Computed values

According to r2SCAN, rhombohedral Ba2RhIr3 (space group #166) has a largest atomic magnetic moment of 0.15 μB, a saturation magnetic polarisation Js of 0.04 T, a magnitude of the spin polarisation of the Fermi-level density of states of 12 % and an energy by which FM order is favored over the best competing order of 0.0 meV per magnetic atom. According to r2SCAN, the (101) surface of orthorhombic TiRhAs (space group #62) has a specific surface energy of 1.8 J/m^2. According to r2SCAN, orthorhombic MnFeP2 (space group #31) has a calculated electronic band gap of 0.0 eV. At the r2SCAN level, Y2Mg2Nb3B12 (space group R3m) shows a formation energy per atom of -0.6 eV atom⁻¹. According to r2SCAN, trigonal BeAl2O4 (space group #164) has a B0 of 226 GPa. Experiment gives BeAl2O4 (Pnma) a bulk modulus of 240 GPa (single crystal, aggregate average of measured single-crystal elastic constants). According to r²SCAN+rVV10, rhombohedral NaBiF6 (space group #148) has a density of 4.88 g/cm³, an E_compound − E_competing phases of -69 meV/atom and an E_coh per atom of 3.49 eV atom⁻¹. According to r2SCAN, rhombohedral Eu2BeSiF2 (space group #160) (remark: the magnetic order is undecided) has a largest atomic magnetic moment of 6.64 μB, a saturation magnetic polarisation Js of 1.52 T, a magnitude of the spin polarisation of the Fermi-level density of states of 96 % and an energy by which FM order is favored over the best competing order of 1 meV per magnetic atom. According to r²SCAN+rVV10, hexagonal Ca2Mg2CuP3 (space group #194) has an atomic volume of 20 Å³ per atom. According to r²SCAN+rVV10, hexagonal InMo3Se3 (space group #176) has an atomic volume of 22 Å³ per atom. At the r2SCAN level, orthorhombic La2SeS2 (space group #62) shows a calculated electronic band gap of 1.1 eV. According to LDA, orthorhombic KNaMoO4 (space group #63) has a calculated electronic band gap of 4.5 eV. At the HSE06 level, monoclinic Ga15AlO16(OH)16 (space group #3) shows a calculated electronic band gap of 5.3 eV.